Calculated properties

DFT (PBEsol) gives monoclinic Zr2NbV2Re (C2/m, No. 12) an E_form of -0.2 eV per atom. DFT-LDA predicts that trigonal PbSiN2 (P3m1, No. 156) (remark: doubtful: it includes the strain energy of another functional's geometry) has an E_form of -0.5 eV per atom. SevenNet-l3i5 (machine-learned potential) gives NbW (R-3m) an E_form of 0.1 eV per atom. DFT (PBEsol) predicts that trigonal CsRbSnF6 (P3m1, No. 156) has an E_form of -2.8 eV per atom. r²SCAN+D3(BJ) gives zinc-blende GaN an E_form of -0.7 eV per atom. As measured, GaN (P63mc) has a formation enthalpy of -100 kJ/mol, or -0.54 eV/atom. SevenNet-0 (machine-learned potential) gives tetragonal GeAs2S2Te2 (I-4m2, No. 119) an E_form of 0.1 eV per atom. DFT-LDA predicts that trigonal CdBi4Te7 (P-3m1, No. 164) (remark: doubtful: it includes the strain energy of another functional's geometry) has an E_form of -0.2 eV per atom. DFT-LDA gives trigonal Ga4TeSe2S (P3m1, No. 156) an E_form of -0.5 eV per atom. DFT (PBEsol) gives monoclinic Al2Ga2N3As (Cm, No. 8) (remark: doubtful: it includes the strain energy of another functional's geometry) an E_form of -0.5 eV per atom. DFT (PBE) predicts that trigonal Ti3Cr3Al2C4 (P-3m1, No. 164) (remark: doubtful: it includes the strain energy of another functional's geometry) has an E_form of -0.5 eV per atom. DFT-LDA gives monoclinic ScGa2AlN4 (Pm, No. 6) (remark: doubtful: it includes the strain energy of another functional's geometry) an E_form of -1.2 eV per atom. PET-MAD-S 1.6 (machine-learned potential) predicts that hexagonal Al2NP (P-6m2, No. 187) (remark: doubtful: it includes the strain energy of another functional's geometry) has an E_form of 0.1 eV per atom.